First-principles data

| crystal | space group | system | theory | remark | result | experiment |
|---|---|---|---|---|---|---|
| Al3AsSb2 | P3m1 | -0.8% biaxial strain in the (0001) plane | PBEsol | - | atomic volume 27 Å3/atom | - |
| orthorhombic ZnMg3SeTeS2 | Pmm2, #25 | - | PBEsol | - | bulk modulus B 52 GPa | - |
| tetragonal Sc4HfTiIn6 | I4/mmm, #139 | - | r2SCAN | doubtful: two programs disagree under PBEsol | density of states within about 0.4 eV of the Fermi energy 0.580 states/eV per atom | - |
| BeZnTe2 | P-4m2 | - | DD-r2SCANH | - | calculated energy gap 2.8 eV | - |
| tetragonal ZrTiNb2Si2 | P4mm, #99 | - | HSE06 | - | atomic volume 17 Å3/atom | - |
| monoclinic NaRbBi2S4 | C2, #5 | - | AM05 | - | reciprocal of the direction-averaged inverse hole effective mass 1.742 m₀ | - |
| Zr6PtBi2 | P-62m | - | SevenNet-l3i5 (machine-learned potential) | - | Hill-averaged shear modulus GH 23.51 GPa; Young's modulus E in the Hill approximation 65.68 GPa; stiffness matrix element C11 143.3 GPa; stiffness matrix element C12 105.7 GPa; stiffness matrix element C13 91.84 GPa; stiffness matrix element C33 111.2 GPa | - |
| orthorhombic YRhC2 | Amm2, #38 | +1% axial strain in the [010] direction | PBEsol | - | density of states within about 0.2 eV of the Fermi energy 0.209 states/eV per atom; E(ε) − E(0) 0.912 meV/atom; applied uniaxial stress (σ > 0 for tension) 2.247 GPa | - |
| MgZn7O8 | P3m1 | +1.5% biaxial strain in the (0001) plane | r2SCAN | - | relative change in the (0001) interplanar spacing -1.606 % | - |
| tetragonal V2Ir3Ga | P4/mmm, #123 | - | vdW-DF2 | - | E_form -0.4 eV/atom | - |
| tetragonal BeZnPb2As4 | I-4, #82 | - | PBEsol | - | E_form 0.0 eV/atom | - |
| MnPt2Ga | P4/mmm | - | SevenNet-0 (machine-learned potential) | not the ground state | bulk modulus B 164 GPa | - |
| cubic HfCu3S4 | P-43m, #215 | - | LDA | doubtful: the average over energy may be far from the value at the Fermi level itself, and can even change the other way | density of states within about 0.2 eV of the Fermi energy 0.887 states/eV per atom | - |
| orthorhombic ZrVC | Cmmm, #65 | - | HISS | - | density of states within about 0.2 eV of the Fermi energy 0.450 states/eV per atom | - |
| tetragonal La3CuN | P4/mmm, #123 | - | TM | doubtful: it includes the strain energy of another functional's geometry | E_form -0.6 eV/atom | - |
| tetragonal Ir2PdGa3 | P4/mmm, #123 | - | optB88-vdW | - | atomic volume 15 Å3/atom | - |
| SnSiGe2 | P-4m2 | at 2 GPa | PBEsol | - | atomic volume 24 Å3/atom | - |
| orthorhombic InAsS3 | Cmc2_1, #36 | - | DD-r2SCANH+SOC | - | calculated min. direct gap 2.163 eV | - |
| PtTe2 | P-3m1 | -1.6% biaxial strain in the (0001) plane | r2SCAN | - | density of states within about 0.2 eV of the Fermi energy 0.352 states/eV per atom; average vF 4.914 10⁵ m/s; E(ε) − E(0) 6.262 meV/atom; average in-plane stress (tensile positive) -2.327 GPa | - |
| K3ClI2 | P-3m1 | - | PBEsol | - | εs 6 | - |
| trigonal InSnS3 | P-31m, #162 | keeping the InGeS3 lattice | HSE06+D3(BJ) | - | calculated energy gap 1.1 eV | - |
| hexagonal Hf2S | P6_3/mmc, #194 | (10-10) biaxial strain, ε∥ = +2.4%, ε⊥ = 0 | mBEEF | - | E(ε) − E(0) 21.46 meV/atom; average in-plane stress (tensile positive) 7.344 GPa | - |
| rhombohedral Ba3Pt2AuAs3 | R32, #155 | - | PET-MAD-S 1.6 (machine-learned potential) | - | aggregate shear-wave velocity VS 1.879 km/s; Debye temperature ΘD from the average sound velocity 209.1 K | - |
| tetragonal Nb3Co4Cu | I4/mmm, #139 | - | PBEsol | - | atomic volume 13 Å3/atom | - |
| trigonal Ag3In2 | P-3m1, #164 | - | HSE12 | - | calculated energy gap 0.0 eV | - |
| trigonal YZr3Al8 | P3m1, #156 | - | PBEsol | - | wavenumber of the lowest-lying optical phonon at the Brillouin zone centre (negative if imaginary) 126.0 cm⁻¹; ρab (phonon-limited, 300 K) 33.40 μΩ-cm; phonon resistivity ρph parallel to c at T = 300 K 35.70 μΩ-cm; electron-phonon coupling constant λ 0.162; average distance an electron travels between collisions at 300 K 8.643 nm | - |
| monoclinic PbZn5S4Te2 | Cm, #8 | - | r2SCAN+rVV10 | - | atomic volume 24 Å3/atom | - |
| monoclinic CdZn3Hg2S5Se | Cm, #8 | - | HSE06 | - | ⟨d⟩ from the Cd site to its 4 NNs 2.570 Å | - |
| monoclinic HgAl2Se2Te2 | C2, #5 | - | HSE06 | - | density 5.356 g/cc; average nearest-neighbor distance 2.518 Å; lattice parameter a 8.396 Å; b lattice parameter 11.28 Å; lattice constant c 6.011 Å; lattice angle β of the conventional cell 133.3 deg | - |
| orthorhombic Bi2Te2Se | Immm, #71 | - | HSE06 | - | calculated min. direct gap 0.621 eV | Bi2Te2Se (kawazulite, rhombohedral tetradymite-type, R-3m): band gap = 0.3 eV (single crystal, 295 K, infrared reflectance with Kramers-Kronig analysis) |
| Ca2Co2BSi | Immm | -2% biaxial strain in the (100) plane | HSE06 | - | calculated energy gap 0.0 eV | - |
| cubic Fr2NaTlF6 | Fm-3m, #225 | - | PET-MAD-S 1.6 (machine-learned potential) | - | atomic volume 19 Å3/atom | - |